Calculated properties

Calculations on AZTS in Pc with r2SCAN+D3(BJ)-ATM (remark: doubtful: it includes the strain energy of another functional's geometry) yield a formation energy of -0.55 eV per atom.
With DFT (PBEsol), we obtain for MgCdZnTe3 in R3m a C<sub>13</sub> of 27.77 GPa, a C<sub>33</sub> of 75.13 GPa, a C<sub>44</sub> of 11.82 GPa, a Hill-averaged Poisson ratio of 0.341, a polycrystalline longitudinal elastic wave velocity v<sub>l</sub> of 3.455 km/s and a shear sound speed (polycrystalline) of 1.695 km/s.
Calculations on Rb<sub>2</sub>YSbTe<sub>4</sub> in P2/m (same cell size and shape as K<sub>2</sub>YSbTe<sub>4</sub>) with HLE17 yield a calculated energy gap of 1.57 eV.
Calculations on Ti<sub>6</sub>InSn in Pm-3 with DFT (PBEsol) yield a bulk modulus B<sub>0</sub> of 121 GPa.
With MACE-MPA-0 (machine-learned potential), we obtain for TiNb5W2Al4 in I4mm (+3.6% shear strain between [110] and [001]) a shear stress of 2.818 GPa.
With hybrid DFT (HSE06), we obtain for La<sub>3</sub>Ag in P4/mmm a calculated energy gap of 0.00 eV.
Calculations on Sc<sub>3</sub>GaO<sub>6</sub> in R-3 with DFT (PBEsol) yield a highest zone-center phonon frequency of the computed cell of 675.5 cm-1.
Calculations on Sr<sub>4</sub>PN<sub>3</sub> in Cm with r2SCAN+SOC yield a formation energy of -0.72 eV per atom.
With DFT (r2SCAN), we obtain for Zn<sub>2</sub>CuAl<sub>3</sub> in P-3m1 a formation energy of 0.09 eV per atom.
Calculations on In<sub>3</sub>AlAs<sub>4</sub> in Pm with BEEF-vdW yield a V/N of 28.4 Å³/atom.
Calculations on Li<sub>4</sub>SrN<sub>2</sub> in I4<sub>1</sub>/amd with vdW-DF2 yield a V/N of 14.3 Å³/atom.
Calculations on TaMoRh<sub>6</sub> in P-6m2 with hybrid DFT (HSE06) (remark: doubtful: it includes the strain energy of another functional's geometry) yield a formation energy of -0.54 eV per atom.
Calculations on La3FeRu2Co6 in C2/m with DFT (PBEsol) (remark: doubtful: it relaxed to a cell whose proportions differ from the given one's by over 8%) yield a bulk modulus B<sub>0</sub> of 115 GPa.
With DFT (r2SCAN), we obtain for Al<sub>2</sub>Ga<sub>2</sub>N<sub>3</sub>As in P3m1 a formation energy of -0.59 eV per atom.
With DFT (r2SCAN), we obtain for Sr<sub>3</sub>CaSO<sub>3</sub> in Amm2 a V/N of 18.7 Å³/atom.
Calculations on Sc<sub>2</sub>S in P4/nmm ((100) biaxial strain, ε = +1.5%) with vdW-DF2 yield an electronic density of states near the Fermi level (within about 0.2 eV) of 0.858 states/eV per atom, a strain energy of 3.200 meV/atom and a mean in-plane stress (negative in compression) of 1.443 GPa.
With WC, we obtain for Hf<sub>2</sub>ZrVZn<sub>2</sub>Ga<sub>2</sub> in C222 (remark: doubtful: it includes the strain energy of another functional's geometry) a formation energy of -0.28 eV per atom.
Calculations on InPt<sub>2</sub>Si<sub>2</sub> in C2/m with DFT (PBEsol) yield a calculated energy gap of 0.00 eV.
With DFT (PBEsol), we obtain for Rb<sub>2</sub>CaI<sub>3</sub>Cl in Immm (remark: without LO-TO splitting) an ω<sub>max</sub>(Γ) of 286 cm-1.
Calculations on Rb<sub>2</sub>Na<sub>2</sub>HfTe<sub>4</sub> in C222 with DFT (PBEsol) yield a V/N of 41.0 Å³/atom.
Calculations on Sr<sub>3</sub>VPO<sub>8</sub> in R3m with PET-OMAD-S (machine-learned potential) (remark: without LO-TO splitting) yield an ω<sub>max</sub>(Γ) of 999 cm-1.
With hybrid DFT (HSE06), we obtain for HfVP in P-62m (remark: doubtful: it includes the strain energy of another functional's geometry) a formation energy of -1.23 eV per atom.
With hybrid DFT (HSE06), we obtain for CaZrHf<sub>2</sub>O<sub>7</sub> in C2 a minimum first-shell coordination distance d<sub>min</sub> of O of 1.943 Å and a longest center-to-vertex distance in the O coordination polyhedron of 2.352 Å.
Calculations on Ti<sub>2</sub>PtAuIn<sub>2</sub> in P-6m2 with MACE-MPA-0 (machine-learned potential) (remark: without LO-TO splitting) yield an ω<sub>max</sub>(Γ) of 194 cm-1.
Calculations on Al<sub>3</sub>Sc<sub>2</sub>Au<sub>2</sub>Zn in P-4m2 with hybrid DFT (HSE06) yield a V/N of 17.4 Å³/atom.
Calculations on zinc-blende magnesium selenide with OFR2 yield a V/N of 25.7 Å³/atom.
Calculations on YAuSe<sub>2</sub> in C2/m with mTASK yield a calculated direct band gap of 3.586 eV.
With HLE17, we obtain for MgZn3SeSTe2 in Pm an orientationally averaged effective hole mass (harmonic average) of 0.427 m₀.
Calculations on trilithium antimonide in Fm-3m ((001) biaxial strain, ε = +1%) with DFT (r2SCAN) yield a V/N of 17.6 Å³/atom. When unstrained Li3Sb (Fm-3m) is measured, the volume is 17.75 Å³/atom (diffraction).
Calculations on Ag<sub>2</sub>GaAlO<sub>4</sub> in P-6m2 with DFT (PBEsol) yield a C<sub>33</sub> of 467.4 GPa, a C<sub>44</sub> of 18.08 GPa and a Hill-averaged Poisson ratio of 0.346.
Calculations on CsAuICl in Cm with GW (G0W0@HSE06) yield a calculated direct band gap of 6.688 eV.
With rSCAN, we obtain for Ta<sub>2</sub>WVP<sub>4</sub> in P-6m2 an electronic density of states near the Fermi level (within about 0.2 eV) of 0.354 states/eV per atom.